At the r²SCAN+rVV10 level, fcc Pd shows a volume of 14.8 Å³/atom. As measured, it has a volume of 14.75 Å³/atom (diffraction).